compound & space group & case & functional & remark & theoretical largest energy gap near the Fermi level [eV] & theoretical gap between the highest occupied and lowest unoccupied levels [eV] & measured \\
\hline
monoclinic GaAl$_3$N$_2$P$_2$ & Pm & - & HSE06@PBE & - & 1.428 & 1.428 & - \\
monoclinic Ta$_2$NbVO$_{10}$ & Pm & N-on-O substitution (site 9 of 10), 10% N doping & LDA+U & - & 1.082 & 0.000 & - \\
Mg6SeSTe4 & C2/m & neutral V_Mg (site 1 of 2), supercell size: 36 atoms & PBE0 & - & 1.109 & 0.467 & - \\
As4S3Se3 & - & neutral As-on-S antisite (site 2 of 3) in a sheet, 30-atom cell & PBE+D3(BJ) & - & 0.764 & 0.000 & - \\
rhombohedral MgAl$_2$O$_4$ & R3m & N-on-O substitution (site 2 of 4), sublattice concentration 1/16 & DFT (PBE) & - & 3.221 & 0.000 & - \\
orthorhombic TaNbO$_5$ & Pmm2 & neutral Nb-on-Ta antisite (5-fold site), cell size N$_{atoms}$ = 28 & HSE06@PBE & - & 3.487 & 3.487 & - \\
InGa3SeS3 & P3m1 & neutral In-on-Ga antisite (site 1 of 3), 32-atom cell & PBE+D3(BJ) & - & 1.088 & 1.088 & - \\
cubic ordered GaAs$_{0.75}$P$_{0.25}$ & P$\bar{4}$3m & neutral interstitial Cu, cell size N$_{atoms}$ = 32 & PBE+D3 & - & 0.409 & 0.000 & GaAs0.75P0.25 (alloy, F-43m): band gap = 1.72 eV (film, photoluminescence) \\
rhombohedral BiFe$_2$AlO$_6$ & R3 & Sn-on-Fe substitution (site 1 of 2), sublattice concentration 1/8 & optB88-vdW & doubtful: the moment doesn't fit the electron count, so bands are partly filled on this k-mesh & 0.647 & 0.000 & - \\
triclinic ordered Si$_{2.25}$Ge$_{0.75}$N$_4$ & P1 & - & HSE06@PBE & - & 5.640 & 5.640 & - \\
trigonal ordered Ga$_{0.5}$Al$_{0.5}$N & P3m1 & - & PBE0@PBE & - & 4.588 & 4.588 & - \\
rock-salt CsH & Fm-3m & K substituting for Cs, 1 in 27 & HSE06@PBE & - & 3.185 & 3.185 & CsH (Fm-3m): band gap = 4.4 eV (at zero pressure) \\